DFT results

* C1 In1 Ti1 V1 in P6<sub>3</sub>mc: r2SCAN meta-GGA atomic volume 14.1 Å³/atom
* C<sub>4</sub>H<sub>7</sub>BrINS<sub>2</sub> in Cc: PET-MAD-S 1.6 (machine-learned potential) atomic volume 14.9 Å³/atom; vs experiment: volume 14.56 Å³/atom (293 K, diffraction)
* Pb2 Se1 Te1 in P4/mmm: DFT (PBEsol) atomic volume 30.9 Å³/atom
* Nb1 Se8 Ti3 in P-6m2: rev-vdW-DF2 atomic volume 21.5 Å³/atom
* Ca2ZrO4 in I4/mmm: LAK atomic volume 14.7 Å³/atom
* Hf1 O6 V3 in R-3, -0.8% biaxial strain in the (0001) plane: r2SCAN meta-GGA atomic volume 11.7 Å³/atom
* A15 Ta<sub>3</sub>Sn, at 8 GPa: DFT (PBEsol) atomic volume 17.5 Å³/atom; vs experiment: Ta3Sn (Pm-3n) at ambient pressure: volume 18.36 Å³/atom (diffraction)
* Au1 Pd2 Pt1 in P4/mmm, +2% biaxial strain in the (001) plane: DFT-LDA atomic volume 15.0 Å³/atom